Computed values

PbCuAsO$_4$ in P$\bar{1}$, (0 1 0)-oriented surface, 11.4 Å film by WC → ionization energy 5.62 eV
La2ScZn3Ga4 in C222, Ag substituting for Zn (4-fold site), 1 in 9 by r2SCAN → density of states within about 0.4 eV of the Fermi level 0.415 states/eV per atom
NiBa$_4$SbO$_8$ in P2/m by HSE06 → theoretical gap between filled and empty levels 1.594 eV, largest spin moment on one atom 1.135 μB
ZnBa$_2$S$_3$ in Pnma, neutral $\mathrm{V_{Zn}}$, 48-atom cell by r2SCAN → theoretical widest gap near the Fermi level 2.146 eV, theoretical gap between filled and empty levels 0.031 eV; vs expt.: undoped ZnBa2S3 (Pnma): band gap = 3.18 eV (powder, optical absorption spectrum)
Mg2Ga in P63/mmc, (0001) surface, 21.6 Å film by MS2 → density of states within about 0.2 eV of the Fermi level 0.365 states/eV per atom
MnRu2As in Fm-3m, (110) surface, 4.2 Å film by r2SCAN (remark: doubtful) → magnetic moment 0.74 μB per atom
TiGeO$_4$ in I$\bar{4}$m2 by MACE-MPA-0 (machine-learned potential) → volume 11.4 Å³ per atom
Sc$_2$Ti$_2$CBi$_2$, slab model of the (001) surface, about 15 Å thick (on the ordered crystal's own axes), with Hf for the outermost Sc by BLYP (remark: doubtful) → work function 2.83 eV
stannite ZnCu$_2$SiTe$_4$ by HSE06 → theoretical widest gap near the Fermi level 1.043 eV, theoretical gap between filled and empty levels 1.043 eV; vs expt.: band gap = 1.47 eV (stannite, 300 K, direct)
CuAg$_5$Mg$_2$ in Pbam, neutral $\mathrm{Ag_{Mg}}$, 32-atom cell by HSE06 → density of states within about 0.4 eV of the Fermi level 0.236 states/eV per atom
Ni$_3$Fe$_2$Hf in Imm2 by PET-OMat-S (machine-learned potential) → volume 12.8 Å³ per atom
V2Pt in I4/mmm, (001) surface, 11.8 Å film by r2SCAN → mean distance to the nearest neighbour 2.653 Å, distance between the film's outermost nuclei 9.831 Å, shortest distance between two atoms 2.653 Å
keithconnite (Pd$_{20}$Te$_7$) by SevenNet-l3i5 (machine-learned potential) → formation energy -0.30 eV per atom
Ga$_2$Co$_2$Ge in P$\bar{3}$m1 by PBEsol → density of states within about 0.4 eV of the Fermi level 0.632 states/eV per atom
Pd5AuAg2 in Pbam, neutral Ag vacancy, 32-atom cell by r2SCAN+SOC → density of states within about 0.4 eV of the Fermi level 0.878 states/eV per atom
ZnSe in R3m, (11-20) surface, 6.0 Å film by LDA (remark: doubtful: it includes the strain energy of another functional's geometry) → surface energy 0.51 J/m²; vs expt.: ZnSe (F-43m): surface energy = 0.6 J/m² ((110) face, fracture energy, fracture experiments)
CoLaAs$_2$ in C2/m, $\mathrm{Fe_{Co}}$, 1 in 8 by HSE06 (remark: doubtful: the cell isn't fully relaxed) → density of states within about 0.4 eV of the Fermi level 0.125 states/eV per atom, spin polarisation near the Fermi level -12.24 %, net spin moment of the cell 18.59 μB, largest spin moment on one atom 3.377 μB
CaPd2NiGa4 in R-3m, (10-10) surface, 6.0 Å film by r2SCAN → density of states within about 0.2 eV of the Fermi level 0.489 states/eV per atom
TiHf$_2$N in Immm, (0 1 0)-oriented surface, 10.2 Å film by HSE06 → work function 3.36 eV
Rb2KTlBr4 in P2/m, Te substituting for Br (next to 2 K, 3 Rb and 1 Tl), 1 in 16 by LC-ωPBE (remark: doubtful) → theoretical widest gap near the Fermi level 6.430 eV
RhInBi in F-43m by SG4 → density of states within about 0.2 eV of the Fermi level 0.445 states/eV per atom, mean Fermi velocity 7.263 10⁵ m/s
Ag$_8$Sc in I4/mmm by PET-OMat-S (machine-learned potential) (remark: without LO-TO splitting) → highest zone-center phonon 198 cm⁻¹
SrCuGaN in P4/nmm, (100) surface, 15.0 Å film by HSE06 (remark: doubtful: it includes the strain energy of another functional's geometry) → surface energy 0.94 J/m²
carbon in Fd$\bar{3}$m, $\mathrm{Ni_{C}}$, 1 in 54 by TASK (remark: doubtful) → net spin moment of the cell 1.999 μB, largest spin moment on one atom 0.989 μB
Zn$_2$Ba$_2$O$_2$SeTe in P3m1, (11$\bar{2}$0)-oriented surface, 4.2 Å film by HSE06 → ionization energy 4.99 eV
tau-manganese aluminum by PBEsol+DMFT → largest lasting moment of a d shell in the paramagnet 2.495 μB, largest instantaneous moment of a d shell 2.922 μB
copper tungstate in P2$_1$/c, $\mathrm{Ta_{W}}$, 1 in 4 by HSEsol (remark: not the ground state) → theoretical widest gap near the Fermi level 0.791 eV, theoretical gap between filled and empty levels 0.791 eV, net spin moment of the cell 5 μB, largest spin moment on one atom 1.071 μB; vs expt.: undoped CuWO4 (triclinic, wolframite-related, P-1): band gap = 2.3 eV (300 K, optical absorption)
YB6 in Pm-3m by optB88-vdW → density of states within about 0.4 eV of the Fermi level 0.120 states/eV per atom
Pd$_5$Rh in P4/mmm, (1 0 1)-oriented surface, 5.3 Å film by r2SCAN → mean distance to the nearest neighbour 2.625 Å, distance between the film's outermost nuclei 4.537 Å, shortest distance between two atoms 2.441 Å
PdSe$_6$I$_2$ in P$\bar{1}$, ultrathin sheet, 2 layers by rVV10 → cleavage energy 0.49 J/m²
Al$_2$GaTi$_3$ in C2/m, (1 0 0)-oriented surface, 8.4 Å film by PBEsol → density of states within about 0.2 eV of the Fermi level 1.227 states/eV per atom
In$_5$S$_7$ in C2/m, neutral $\mathrm{V_{In}}$ (site 3 of 3), 36-atom cell, S-rich by r2SCAN → formation energy -1.12 eV